Simulation summary

NdScO3 (space group Pnma) by r²SCAN => D_calc 6.07 g/cm3, signed distance to the hull of all other phases (positive above) -47 meV per atom [experiment: density = 6.122 g/cm³ (perovskite, from unit-cell volume)]
(30-31)-oriented SrNi2Al9 surface (space group P6/mmm, no. 191), no spin by r²SCAN => surface energy γ 1.1 J m-2
Pb4SnTeS4 (space group R3m), (11-20) surface by r²SCAN+rVV10 (remark: perhaps lowered by a distortion) => surface energy γ 0.5 J m-2
Ba3VO5 (space group I4/mcm), (110) surface by r²SCAN+U+rVV10 (remark: may be polar) => surface energy γ 0.8 J m-2
BaGeF6 (space group R-3m, no. 166) by r²SCAN => bulk modulus K 60 GPa
TaMo2O6 (space group P42nm, no. 102) by r²SCAN+U+rVV10 => volume per atom 12 Å3/atom
SmMnB4 (space group Pbam) by r²SCAN => volume per atom 10 Å3/atom [experiment: volume = 10.02 Å³/atom (diffraction)]
GdTe2 (space group P4/nmm, no. 129) by r²SCAN => formation energy per atom -1.4 eV/atom